Computed values

crystal	theory	calculated smallest valence-to-conduction band gap at the same k-point [eV]	measured
zinc-blende BP	GW (G0W0 from PBE)	4.333	BP (F-43m): smallest direct gap 4.25 eV (film, photo- and electroreflectance)